Computed values

In the lab, undoped Mg2SiO4 (forsterite, Pnma) shows a band gap of 8.7 eV (300 K, normal-incidence specular reflectance). With evGW0@r2SCAN, we obtain for Cd substituting for Si in Mg2SiO4 (space group Fd-3m) (25% Cd) (remark: doubtful: the cells may differ in a second way, such as a distortion that only some of them made, so their differences needn't come from the stated change) a calculated widest gap near the Fermi level of 2.971 eV and a calculated gap between filled and empty levels of 2.064 eV.

In the lab, undoped AgGaSe2 (I-42d) shows a band gap of 1.77 eV (optical transmission edge). With r²SCAN, we obtain for aluminum on the gallium site (Al_Ga) in chalcopyrite AgGaSe₂ (on 1 of 8 sublattice sites) a calculated widest gap near the Fermi level of 0.945 eV and a calculated gap between filled and empty levels of 0.945 eV.

With HISS, we obtain for N substituting for O in Ba2ScAuO6 (space group Fm-3m) (1 in 24) a calculated widest gap near the Fermi level of 2.350 eV, a calculated gap between filled and empty levels of 0.000 eV, a net spin moment of the cell of 1 μB and a largest spin moment on one atom of 0.801 μB.

Experimentally, undoped BaTiO3 (tetragonal, P4mm) has a band gap of 3.3 eV. Calculations on Hf substituting for Ti (site 1 of 2) in hexagonal BaTiO3 (space group P63/mmc) (1 in 6) with PBEsol yield a calculated widest gap near the Fermi level of 1.976 eV and a calculated gap between filled and empty levels of 1.976 eV.